Calculated properties

Experimentally, ZrAg (P4/nmm) has a volume of 19.85 Å³/atom (diffraction). At the PET-OMAD-S (machine-learned potential) level, gamma-CuTi-type ZrAg shows a volume per atom of 19.4 Å3/atom.
At the PBEsol level, triclinic BiSbAs2O10 (P-1) shows a volume per atom of 14.6 Å3/atom.
At the PET-OMat-S (machine-learned potential) level, orthorhombic Ni2AlBi (Pmn21) shows a volume per atom of 15.9 Å3/atom.
At the rev-vdW-DF2 level, rhombohedral SrCaBr3Cl (R3m) shows a volume per atom of 30.8 Å3/atom.
According to r2SCAN, monoclinic In3GaP4 (Pm) has a volume per atom of 24.3 Å3/atom.
Experiment gives NiCl2 (R-3m) a volume of 20.31 Å³/atom (diffraction). According to LDA, CdCl2-type NiCl2 (R-3m) has a volume per atom of 18.0 Å3/atom.
At the PBEsol level, rhombohedral ScIn3O6 (R3) shows a volume per atom of 12.5 Å3/atom.
At the PET-OMat-S (machine-learned potential) level, orthorhombic VPtNi (Imm2) shows a volume per atom of 13.1 Å3/atom.